Compound & Space group & System & Method & Remark & Result & measured \\
\hline
CdI2-type iron(II) iodide & - & - & r²SCAN & - & magnetic moment 0.0 μB/atom & - \\
LiNaSb2Se4 & Pmm2, no. 25 & +2% uniaxial strain parallel to [001] & GGA-PBE & - & electron effective mass m* 0.06 mₑ & - \\
Ni12Tb2As7 & P-6, no. 174 & - & GGA-PBE & - & lattice parameter along the a axis 9.347 Å; lattice parameter c 3.843 Å & - \\
In2GeSiO7 & Cm, no. 8 & under biaxial strain of -0.75% in the (100) plane & HSE06@PBE & - & calculated band-gap energy 4.0 eV & - \\
Pb2MgS2Se & Imm2, no. 44 & under biaxial strain of +1.5% in the (100) plane & GGA-PBE & - & lattice parameter along the a axis 4.007 Å; cell length b 6.053 Å; lattice parameter c 12.70 Å; density ρ 6.273 g cm⁻³; mean nearest-neighbour (NN) spacing 2.779 Å; shortest Pb–neighbor distance in the first coordination shell 2.883 Å & - \\
BiTl2Rb & Fm-3m, no. 225 & - & PW91 & without LO-TO splitting & highest Γ-point phonon frequency 87 cm⁻¹ & - \\
Hg2SSe & P3m1, no. 156 & (0001)-plane biaxial strain: -3%, cell clamped out of plane & WC & - & total energy per atom referenced to zero strain 20.11 meV/atom; average of the two in-plane principal stresses (tension taken as positive) -4.074 GPa & - \\
paratellurite (tellurium dioxide) & - & under biaxial strain of +0.8% in the (001) plane & GGA-PBE & without LO-TO splitting & highest Γ-point phonon frequency 727 cm⁻¹ & unstrained TeO2 (alpha-TeO2 tetragonal, P41212): highest zone-centre phonon = 784 cm⁻¹ (single crystal, polarized Raman) \\
HfGeO4 (hafnium germanate) & P-4m2, no. 115 & - & r²SCAN & - & lowest ω_opt(Γ) (< 0 if imaginary) -36.50 cm⁻¹ & - \\
GaVO4 (gallium vanadate) & Cmmm, no. 65 & - & PET-OMAD-S (machine-learned potential) & without LO-TO splitting & highest Γ-point phonon frequency 791 cm⁻¹ & - \\
cubic perovskite barium stannate & - & - & HSE06@PBE & - & calculated lowest direct bandgap 2.450 eV & smallest direct gap = 3.57 eV (cubic perovskite, single crystal, 300 K, STEM-EELS) \\
RuSi2 & Fm-3m, no. 225 & - & GGA-PBEsol & - & DOS at the Fermi level 0.854 states/eV per atom & - \\